Calculated properties

Within HSE06+D3(BJ), PdNO2F6 (#65) (at 1.5 GPa) is found to have a maximum spin magnetic moment on a single atom of 0.479 μB.

Within LDA, ZrSc2Al (#123) (on the lattice of MgSc2Zr) is found to have a DOS within ~0.2 eV of EF of 1.103 states/eV per atom and an average Fermi velocity of 2.270 10⁵ m/s.

Within PET-MAD-S 1.6+D3(BJ) (machine-learned potential), AlInMgO4 (#160) is found to have a bulk modulus B0 of 175 GPa.

ZnLa2Ca (#123) (+0.8% biaxial strain in the (100) plane) was studied in r²SCAN, where its c equals 9.166 Å, its volumetric mass density equals 4.635 g cm⁻³, its mean nearest-neighbour distance equals 3.362 Å, its minimum first-shell coordination distance d_min of Zn equals 3.202 Å, its d_max from Zn to its first coordination shell equals 3.202 Å and its strain perpendicular to the (100) plane equals -0.622 %.

ordered Cd0.2Hg0.4Zn0.4Se (#160) (+3.6% biaxial strain in the (0001) plane, other dimensions held) was studied in HSE06, where its calculated bandgap equals 0.68 eV.

Within CAM-B3LYP, AuAgSr2O4 (#12) is found to have a volume of 15.8 Å³/atom.

Within MACE-MPA-0+D3(BJ) (machine-learned potential), Sn2Ba3O7 (#65) (+1% biaxial strain in the (001) plane) is found to have a volume of 16.1 Å³/atom.

Within r²SCAN+rVV10, ThMgI6 (#162) (remark: doubtful: it includes the strain energy of another functional's geometry) is found to have a formation enthalpy of -1.59 eV atom⁻¹.

Within r²SCAN, AlMoV4 (#123) is found to have a lattice constant a of 3.076 Å, a c of 8.812 Å, a volumetric mass density of 6.506 g cm⁻³, a mean nearest-neighbour distance of 2.588 Å, a minimum first-shell coordination distance d_min of Al of 2.666 Å and a d_max from Al to its first coordination shell of 3.076 Å.

Within PBEsol, VTaCN (#186) is found to have a formation enthalpy of -0.91 eV atom⁻¹.

GaNi3CuZr (#160) was studied in PBEsol, where its volume equals 12.8 Å³/atom.

Within r²SCAN+D3(BJ), ordered Mg0.6Zn0.4Se (#119) is found to have a volume of 24.4 Å³/atom.

ordered Sr0.5Ca0.5YAu2Zn2 (#12) (+2.4% biaxial strain in the (001) plane, other dimensions held) was studied in r²SCAN, where its E_strained − E_unstrained equals 11.42 meV/atom and its average in-plane stress (tensile positive) equals 3.262 GPa.

Within HSE06, CaWO4 (P2/c) is found to have a formation enthalpy of -2.64 eV atom⁻¹. As measured, CaWO4 (scheelite, I41/a) has a formation enthalpy of -1645.2 kJ/mol (298.15 K).

Within r²SCAN+rVV10, AlCuRu2 (#139) (on the lattice of Pt2CuAl) is found to have a DOS within ~0.2 eV of EF of 1.427 states/eV per atom and an average Fermi velocity of 3.110 10⁵ m/s.

Within BEEF-vdW, rutile SnO2 (#136) (-0.8% uniaxial strain along [110]) is found to have a volume of 12.6 Å³/atom. As measured, unstrained SnO2 (P42/mnm) has a volume of 11.91 Å³/atom (diffraction).

Within HSE06, SnCu (#11) (remark: without LO-TO splitting) is found to have a maximum zone-center phonon frequency (no LO-TO splitting) of 194 1/cm.

Within PBEsol, ZnS (#59) is found to have a volume of 21.0 Å³/atom. Experimentally, ZnS (8-layer polytype, P63mc) has a volume of 19.71 Å³/atom (diffraction).

Within PET-OMat-S (machine-learned potential), ordered CdPbP1.5Sb0.5 (#5) (on the lattice of Cd2Sn2P3Sb) (remark: without LO-TO splitting) is found to have a maximum zone-center phonon frequency (no LO-TO splitting) of 296 1/cm.

Within PBEsol, ordered Cd0.2Zn0.8O (#139) is found to have a minimum optical phonon frequency ω_min at the Γ point (imaginary modes negative) of 70.94 1/cm.

Within WC, BiLi2Na (#71) is found to have a formation enthalpy of -0.54 eV atom⁻¹.

Co2CdP2 (#139) was studied in SevenNet-l3i5 (machine-learned potential), where its minimum optical phonon frequency ω_min at the Γ point (imaginary modes negative) equals 83.87 1/cm.

Within r²SCAN+D3(BJ), NdHI2 (#194) is found to have a volume of 28.4 Å³/atom.

Within HSE06, Sn5SSe3Te (I4mm) (remark: doubtful: the gap is so narrow that the bands may be inverted) is found to have a hole effective mass mh* harmonically averaged over directions of 0.136 m_e.

Within r²SCAN, ZnGeN2 (#166) (-1% biaxial strain in the (10-10) plane) is found to have a strain perpendicular to the (10-10) plane of 0.546 %.

Within PBEsol, ordered Zr0.5Hf0.5Ru (#225) is found to have a volume of 16.7 Å³/atom.

B2 PdCu (Pm-3m) was studied in mTASK, where its DOS within ~0.2 eV of EF equals 0.821 states/eV per atom and its average Fermi velocity equals 3.597 10⁵ m/s.

Within vdW-DF3-opt1, XeF2 (#139) is found to have a volume of 20.2 Å³/atom.

Within HSE06, Nb3Mo4Cu (I4/mmm) is found to have a bulk modulus B0 of 220 GPa.

gamma-InSe (#160) was studied in PBEsol on HSE06 bands + spin-orbit coupling, where its mean mobility of electrons over crystal directions at 300 K equals 1032 cm² V⁻¹ s⁻¹, its basal-plane electron mobility at 300 K equals 864.3 cm² V⁻¹ s⁻¹, its electron mobility μe in the c direction at 300 K equals 1368 cm² V⁻¹ s⁻¹, its 300 K hole mobility μp, avg. over crystal directions equals 126.1 cm² V⁻¹ s⁻¹, its hole mobility in the ab plane at 300 K equals 40.68 cm² V⁻¹ s⁻¹ and its hole mobility parallel to c at T = 300 K equals 296.8 cm² V⁻¹ s⁻¹. Measurements on it find an electron mobility of 1390 cm²/(V s) (3.2e+14 carriers per cm³, in the basal plane, 295 K, Hall mobility, Hall effect). Measurements on InSe (phase not stated) find a hole mobility of 5 cm²/(V s).

Within WC, Zr4Ge2CN (#164) is found to have a DOS within ~0.2 eV of EF of 0.389 states/eV per atom.

Within r²SCAN, Au4ZrMg3 (#229) is found to have a formation enthalpy of -0.55 eV atom⁻¹.